{"formula": "scandium aluminum nitride Sc7AlN8", "sg": "Pmmm, no. 47", "case": "Vac_Sc⁰ (site 4 of 4), 32-atom cell, chemical potentials of the pure elements", "xc": "MACE-MPA-0 (machine-learned potential)", "defect formation enthalpy ΔH_f [eV]": 8.03}
{"formula": "In4AlN2As3", "sg": "R3m", "case": "(11-20) surface, 5.9 Å film", "xc": "r2SCAN+rVV10", "electron affinity (EA) [eV]": 4.56}
{"formula": "Sc2HfRu3", "sg": "P4/mmm", "case": "neutral Sc vacancy, 24-atom cell, from the pure elements", "xc": "DFT-PBEsol", "defect formation enthalpy ΔH_f [eV]": 5.32}
{"formula": "Rh3Pt intermetallic", "sg": "Pm-3m, no. 221", "case": "N_i⁰, supercell of 32 atoms, under platinum-rich conditions", "xc": "DFT-HSE06", "remark": "doubtful: it includes the strain energy of another functional's geometry", "defect formation enthalpy ΔH_f [eV]": 1.73}
{"formula": "BaBrI", "sg": "P-62m", "xc": "DFT-r2SCAN", "second-order elastic constant C33 [GPa]": 39.19, "second-order elastic constant C44 [GPa]": 16.65, "Hill-averaged Poisson ratio": 0.288, "isotropic aggregate V_P [km/s]": 3.027, "S-wave velocity of the polycrystalline material [km/s]": 1.653, "θ_D^el [K]": 163.7}
{"formula": "Ba3Mg2Cu2Sb4", "sg": "P-3m1", "case": "neutral Cu vacancy, 44-atom cell", "xc": "DFT-PBEsol", "remark": "doubtful: the moment doesn't fit the electron count, so bands are partly filled on this k-mesh", "total magnetization of the cell [μ_B]": 0.553, "largest local spin magnetic moment μ_spin [μ_B]": 0.049}
{"formula": "BiF3", "sg": "Cmcm", "xc": "DFT-HSE06", "average volume per atom [A^3/atom]": 14.0, "measured": "BiF3 (Fm-3m): volume = 12.09 Å³/atom (295 K, diffraction)"}
{"formula": "zirconium titanium vanadium carbide Zr2Ti2VC5", "sg": "R-3m, no. 166", "case": "P_C (next to 3 Ti and 3 Zr), 1 of 20 replaced", "xc": "DFT-HSE06", "ΔE_sub [eV]": 0.65}
{"formula": "Sc2Ir3In2 intermetallic", "sg": "Cm, no. 8", "xc": "DFT-PBEsol", "calculated bandgap [eV]": 0.00}
{"formula": "hafnium cobalt silicide HfCoSi", "sg": "P4/nmm, no. 129", "xc": "BEEF-vdW", "remark": "doubtful: it includes the strain energy of another functional's geometry", "formation enthalpy [eV/atom]": -0.78}
{"formula": "hafnium vanadium oxide HfVO4", "sg": "C2/m, no. 12", "xc": "DFT-PBEsol", "formation enthalpy [eV/atom]": -2.91}
{"formula": "AsOYZn", "sg": "R-3m, no. 166", "xc": "SevenNet-0 (machine-learned potential)", "G_H [GPa]": 31.45, "VRH-averaged elastic modulus E [GPa]": 83.69, "second-order elastic constant C11 [GPa]": 124.9, "second-order elastic constant C12 [GPa]": 54.85, "second-order elastic constant C13 [GPa]": 60.49, "second-order elastic constant C33 [GPa]": 141.4}
{"formula": "CrGeO4", "sg": "I41md", "case": "(100) surface, 9.3 Å film", "xc": "DFT-r2SCAN", "N(E) within ~0.2 eV of E_F [states/eV per atom]": 0.204, "spin polarization around the Fermi energy [%]": 100, "largest local spin magnetic moment μ_spin [μ_B]": 2.264}
{"formula": "Cd4S5Te2Zn3", "sg": "R3m, no. 160", "xc": "AM05", "calculated energy of the lowest unoccupied state relative to the highest occupied state [eV]": 0.000}
{"formula": "iron niobium germanide FeNbGe2", "sg": "P4/nmm, no. 129", "case": "(100) surface, t_film = 5.4 Å", "xc": "DFT-HSE06", "remark": "doubtful", "E_vac − E_F [eV]": 4.29}
{"formula": "tantalum vanadium molybdenum silicide TaVMo8Si6", "sg": "C2, no. 5", "case": "neutral vanadium-on-silicon antisite (next to 8 Mo and 2 Si), 32-atom cell, chemical potentials of the pure elements", "xc": "DFT-r2SCAN", "defect formation enthalpy ΔH_f [eV]": 1.66}
{"formula": "Ra2ZnBi2 intermetallic", "sg": "Ibam, no. 72", "xc": "DFT-HSE06", "calculated bandgap [eV]": 0.83}
{"formula": "beryllium mercury zinc telluride BeHgZnTe3", "sg": "Imm2, no. 44", "xc": "DFT-PBEsol", "average volume per atom [A^3/atom]": 27.8}
{"formula": "ScCu5Sn2 intermetallic", "sg": "P4/mmm, no. 123", "case": "Vac_Cu⁰ (13-fold site), 32-atom cell, chemical potentials of the pure elements", "xc": "DFT-PBEsol", "defect formation enthalpy ΔH_f [eV]": -0.06}
{"formula": "lanthanum palladium nickel antimonide La2PdNiSb2", "sg": "P-6m2, no. 187", "xc": "PET-OMat-S (machine-learned potential)", "lowest zone-center optical phonon frequency (negative if imaginary) [1/cm]": -38.98}
{"formula": "lanthanum silver oxide LaAg2O4", "sg": "C2/c, no. 15", "case": "Ag_La⁰, 28-atom host supercell", "xc": "DFT-r2SCAN", "N(E) within ~0.4 eV of E_F [states/eV per atom]": 0.370}
{"formula": "As5Ga7P2", "sg": "Cm, no. 8", "case": "As_P⁰ (site 2 of 2), 28-atom cell, chemical potentials of the pure elements", "xc": "r2SCAN+rVV10", "defect formation enthalpy ΔH_f [eV]": 0.14}
{"formula": "B3P2Sb", "sg": "P3m1, no. 156", "case": "B_P⁰ (site 4 of 4), 48-atom host supercell", "xc": "OFR2", "remark": "doubtful: the moment doesn't fit the electron count, so bands are partly filled on this k-mesh", "total magnetization of the cell [μ_B]": 0.734, "largest local spin magnetic moment μ_spin [μ_B]": 0.090}
{"formula": "SrYCuS3", "sg": "Cmcm", "case": "Cd substituting for Y, 1 in 6", "xc": "vdW-DF3-opt1", "calculated widest gap in the density of states around E_F [eV]": 1.425, "calculated energy of the lowest unoccupied state relative to the highest occupied state [eV]": 0.000}